Calculated properties

Calculations on B1 MgO (+2% axial strain in the [111] direction) with PET-MAD-S 1.6 (machine-learned potential) yield a volume per atom of 9.4 Å3/atom. Experimentally, unstrained MgO (Fm-3m) has a volume of 9.34 Å³/atom (296 K, diffraction).
With rSCAN, we obtain for ordered InSb0.5As0.5 in P-4m2, No. 115 (under 4 GPa pressure) a volume per atom of 29.6 Å3/atom.
Calculations on NbWMoS6 in Cm, No. 8 (-1% isotropic strain within the (100) plane) with PBE+D3(BJ) yield a volume per atom of 17.3 Å3/atom.
Calculations on VSiC2 in P63mc, No. 186 with PET-OMAD-S (machine-learned potential) yield a volume per atom of 10.9 Å3/atom.
With GGA-PBEsol, we obtain for elpasolite Cs2NaYCl6 a volume per atom of 30.3 Å3/atom. Experiment gives it a volume of 30.97 Å³/atom (diffraction).
With PET-OMat-S (machine-learned potential), we obtain for CoNi4Cu5 in P-6m2, No. 187 (under 5 GPa pressure) a volume per atom of 10.9 Å3/atom.
Calculations on Zr2CSn MAX phase in P63/mmc, No. 194 with r²SCAN yield a volume per atom of 18.1 Å3/atom.
With LDA, we obtain for ordered Cd0.5Zn0.5Se0.5Te0.5 in Pmm2, No. 25 a volume per atom of 24.8 Å3/atom.
Calculations on Cs2LiAsI6 in P4/mmm, No. 123 (+3% isotropic strain within the (001) plane) with GGA-PBE yield a volume per atom of 44.6 Å3/atom.
Calculations on SnGe2C in R3m, No. 160 with AM05 yield a volume per atom of 19.5 Å3/atom.
Calculations on Hg3Zn5S8 in P3m1 (+3% biaxial strain in the (0001) plane) with GGA-PBE yield a volume per atom of 23.5 Å3/atom.
With PET-OMAD-S (machine-learned potential), we obtain for pyrite-type RuS2 in Pa-3 (-4.5% uniaxial strain along [111]) a volume per atom of 14.2 Å3/atom. As measured, unstrained RuS2 (Pa-3) has a volume of 14.72 Å³/atom (diffraction).